Computed values

Calculations on Nb1 Ru4 Ta2 Ti1 in Cmmm with PET-OMAD-S (machine-learned potential) yield a ΔEf of -0.38 eV atom⁻¹.
Calculations on β-trimagnesium diarsenide with PET-OMat-S+D3(BJ) (machine-learned potential) yield a single-crystal elastic constant C44 of 31.02 GPa, a νH of 0.297, a longitudinal sound velocity vl (polycrystalline) of 5.165 km s⁻¹, a S-wave velocity of the polycrystalline material of 2.777 km s⁻¹ and a Debye temperature (elastic) of 337.2 K.
With PET-OMat-S (machine-learned potential), we obtain for Al2 Ir1 Rh1 in P4/mmm a mean atomic volume of 13.6 Å³ per atom.
With revTPSS, we obtain for Ag1 Al4 Ni2 Ru1 in P4/mmm (remark: doubtful: it includes the strain energy of another functional's geometry) a ΔEf of -0.47 eV atom⁻¹.
Calculations on Se1 Te1 Ti1 in P-3m1 (+2% (0001) biaxial strain) with LDA yield a DOS within ~0.2 eV of EF of 0.537 states/eV per atom, a ΔE vs. the undeformed cell of 4.338 meV/atom and an average in-plane stress (tensile positive) of 1.690 GPa.
With PBEsol, we obtain for Ga3 In1 N6 Sc2 in Pm (-0.75% (010) biaxial strain) an average electron effective mass of 0.22 m₀.
Calculations on Ca1 O2 Zn1 in P3m1 with PET-OMat-S (machine-learned potential) yield a mean atomic volume of 12.0 Å³ per atom.
Calculations on Li1 O13 Ti8 in R-3 (at 8 GPa) with PBEsol yield a mean atomic volume of 10.3 Å³ per atom.
With PBE, we obtain for Co1 Mg1 Mn1 Nd6 in Immm a ΔEf of 0.02 eV atom⁻¹.
Calculations on zinc silicon diarsenide in R3m with PBE yield a mean atomic volume of 22.5 Å³ per atom.
With r2SCAN, we obtain for O4 Sn3 Zn1 in P4mm (remark: doubtful) an average electron effective mass of 1.31 m₀.
With PET-MAD-S 1.6 (machine-learned potential), we obtain for ordered In0.5Ga0.5N in P3m1 ((10-10) biaxial strain, ε∥ = +1.5%, ε⊥ = 0) a ΔE vs. the undeformed cell of 7.055 meV/atom and an average in-plane stress (tensile positive) of 5.369 GPa.
With GFN1-xTB (tight binding), we obtain for a two-dimensional structure of platinum disulphide (strained +2.4% along both in-plane axes) (remark: without LO-TO splitting) a highest Γ-point phonon frequency of 315 1/cm.
Calculations on indium monoantimonide in C2/m with PBEsol yield a mean atomic volume of 26.3 Å³ per atom. In experiments on InSb (F-43m), the volume is 34.12 Å³/atom (diffraction).
Calculations on Ti2NbN3 in P-3m1 (+1.2% biaxial strain in the (0001) plane) with PBE yield an εzz (z normal to the (0001) plane) of -1.164 %.
With r²SCAN+SOC, we obtain for ordered Ge0.75Sn0.25 in P-4m2 a theoretical electronic band gap of 0.00 eV.
Calculations on Ag1 S3 W3 in P63/m with PBE (remark: doubtful: it includes the strain energy of another functional's geometry) yield a ΔEf of -0.20 eV atom⁻¹.
With PBEsol, we obtain for ordered SrHf0.5Ti0.5O3 in Pmm2 (+1.5% (010) biaxial strain) (remark: doubtful) a hole effective mass (harmonic mean over directions) of 1.356 m₀.
Calculations on Ba1 Hf1 O6 Ti2 in R32 with vdW-DF-cx yield a total magnetic moment per atom of 0.16 μB/atom.
Calculations on B20 cobalt monogermanide in P213 with PET-OMat-S (machine-learned potential) yield a lowest zone-center optical phonon frequency (negative if imaginary) of 128.3 1/cm.
With PBE, we obtain for Al2 Mn6 Nd3 in I-42m a mean atomic volume of 19.0 Å³ per atom.
Calculations on ordered Cd0.75Hg0.25Se0.75Te0.25 in P3m1 with PBEsol yield a ΔEf of -0.43 eV atom⁻¹.
With MACE-MPA-0 (machine-learned potential), we obtain for Fe1 Ni2 Pt1 in P-6m2 (+2.4% uniaxial deformation along [1-100], cell otherwise fixed) a ΔE vs. the undeformed cell of 6.395 meV/atom and an applied uniaxial stress (σ > 0 for tension) of 6.610 GPa.
With MACE-MPA-0 (machine-learned potential), we obtain for La1 Ni1 O4 Sc1 in I4mm (at 4 GPa) a mean atomic volume of 12.0 Å³ per atom.